MoSi2-type Hf2Cu [I4/mmm], +0.8% biaxial strain in the (001) plane by SevenNet-l3i5 (machine-learned potential) => energy relative to the unstrained cell 0.900 meV/atom, mean in-plane stress, positive in tension 0.958 GPa
Pb2TiTaO6 [Fm-3m], at 4 GPa by LAK => density of states within about 0.2 eV of the Fermi level 0.319 states/eV per atom
wurtzite AlN [P63mc] by PBE+D3(BJ) => volume 10.4 Å³/atom; vs experiment: volume 10.43 Å³/atom (diffraction)
SnSi2Ge3 [Cm], Imm2 ordering by MACE-MPA-0 (machine-learned potential) => volume 23.8 Å³/atom
In2B4N5P [P3m1] by rVV10 (remark: doubtful: it includes the strain energy of another functional's geometry) => energy of formation 0.38 eV/atom
TaNbMo2 [Cmm2] by MACE-MPA-0 (machine-learned potential) => shear modulus (Hill average) 80.63 GPa, Young's modulus (Hill average) 219.2 GPa, Poisson's ratio (Hill average) 0.360, longitudinal speed of sound in a polycrystal 5.677 km/s, transverse speed of sound in a polycrystal 2.659 km/s, elastic Debye temperature 346.9 K
half-Heusler CoMnSb [F-43m] by DFT (PBE) (remark: doubtful) => density of states within about 0.2 eV of the Fermi level 0.880 states/eV per atom, spin polarisation near the Fermi level 6.55 %
Pd6GeSi2 [P-6] by SCAN (remark: doubtful: the k-mesh, or the interpolation on it, may be too coarse) => density of states within about 0.2 eV of the Fermi level 0.197 states/eV per atom
ordered WS1.5Se0.5 [Pmm2], +1% [001] uniaxial strain by GFN1-xTB (tight binding) => lowest optical phonon at the zone centre (negative if imaginary) 23.06 cm⁻¹
Zr2BiLiSe6 [Pmm2] by DFT (PBEsol) => volume 28.4 Å³/atom
TaWCN [Pmm2], -1.5% uniaxial strain along [001] by rev-vdW-DF2 => density of states within about 0.2 eV of the Fermi level 0.080 states/eV per atom, energy relative to the unstrained cell 4.490 meV/atom, uniaxial stress, positive in tension -9.331 GPa
PbCdSSe [P63mc] by DFT (PBE) => lattice constant a 4.184 Å, lattice constant c 15.66 Å, density 6.024 g/cm³, mean distance to the nearest neighbour 2.694 Å, shortest distance from Cd to its first shell of neighbours 2.585 Å, longest distance from Cd to its first shell of neighbours 2.725 Å
LuCuNI [P3m1] by PET-OMat-S+D3(BJ) (machine-learned potential) => elastic constant C44 28.69 GPa
VTiO4 [Cmmm], at the lattice parameters of HfVO4 by DFT (PBE) => mean distance to the nearest neighbour 2.006 Å, mean distance from the Ti site to its 6 nearest neighbours 2.039 Å
TiV3O6 [R3] by DFT (r2SCAN) => net moment 0.15 μB/atom
TiSi6C7 [R3m], +1.5% (0001) biaxial strain by DFT (PBEsol) => mean electron mass 1.00 m_e